{"compound": "Sr10N5BrCl4", "space_group": "R-3m", "method": "r²SCAN", "electric field gradient Vzz at Br [×10²¹ V/m²]": 7.62, "ηQ(Br)": 0.00, "absolute value of the nuclear quadrupole coupling constant of bromine [MHz]": 56.9, "highest nuclear quadrupole resonance frequency of bromine [MHz]": 28.4}
{"compound": "Ti3Zn", "space_group": "I4/mmm", "method": "r²SCAN", "reflectivity (450 nm) [%]": 53, "reflectivity (550 nm) [%]": 58, "reflectivity (633 nm) [%]": 60, "reflectivity (650 nm) [%]": 59}
{"compound": "HfTiMoRh", "space_group": "P4mm", "method": "r²SCAN", "dNN(Ti–Mo) [Å]": 2.70, "dNN(Ti–Rh) [Å]": 2.77, "dNN(Hf–Rh) [Å]": 2.79}
{"compound": "SiP", "space_group": "R-3m, #166", "expt.": "SiP (Cmc21): band gap 1.71 eV", "method": "HSE", "calculated smallest direct band-gap energy Eg,dir [eV]": 2.72, "calculated band gap with SOC [eV]": 1.10}
{"compound": "KCoFe2Cl8", "space_group": "P1, #1", "method": "r2SCAN+U+rVV10", "net spin moment [μB per atom]": 0.50}
{"compound": "Sc3AuN", "space_group": "Pm-3m", "method": "r²SCAN", "atomic volume [A^3/atom]": 16.8}
{"compound": "Mg3Ag7Zn2", "space_group": "I4/mmm", "method": "r²SCAN", "ρλ figure of merit along the worst transport axis [×10⁻¹⁶ Ω m²]": 10.5}
{"compound": "Sr2IrAu3Ga4", "space_group": "P-4m2", "method": "r²SCAN", "real part ε1 of the complex permittivity for 633 nm light": -12, "ε2 at 633 nm": 15}
{"compound": "Cs4As2O7", "space_group": "C2, #5", "method": "HSE", "calculated band gap Eg [eV]": 5.49}
{"compound": "C12H14N4", "space_group": "P-1, #2", "method": "HSE", "calculated band gap Eg [eV]": 3.20}
{"compound": "SnV4O12", "space_group": "C2, #5", "system": "119Sn Mössbauer spectrum", "method": "r²SCAN", "δ(Sn) relative to CaSnO3 or SnO2 [mm/s]": -0.03, "Mössbauer quadrupole splitting of tin [mm/s]": 0.55, "electric field gradient Vzz at Sn [×10²¹ V/m²]": -6.61, "ηQ(Sn)": 0.10}
{"compound": "AgH3C5O3S", "space_group": "P-1, #2", "method": "HSE", "calculated smallest direct band-gap energy Eg,dir [eV]": 3.81, "calculated band gap with SOC [eV]": 3.70}
{"compound": "CuV2Se4", "space_group": "Fd-3m", "method": "r²SCAN", "electronic DOS at the Fermi energy [per eV per atom]": 0.61}
{"compound": "Ti9W4Co", "space_group": "P63/mmc", "method": "r²SCAN", "average Bader charge of Ti [e]": 1.00, "average Bader charge of W [e]": -1.61, "average Bader charge of Co [e]": -2.58}
{"compound": "C26H37ClO6SSi", "space_group": "P1, #1", "method": "r2SCAN+rVV10", "mean H Bader volume [Å³]": 6.9, "mean Si Bader volume [Å³]": 4.2, "mean C Bader volume [Å³]": 9.3, "mean O Bader volume [Å³]": 17.1, "mean S Bader volume [Å³]": 6.8, "mean Cl Bader volume [Å³]": 29.0}
{"compound": "RbZnO", "space_group": "Immm, #71", "method": "r2SCAN+rVV10", "electron effective mass along the b axis [m₀]": 0.44, "conduction-band effective mass along a [m₀]": 9.3}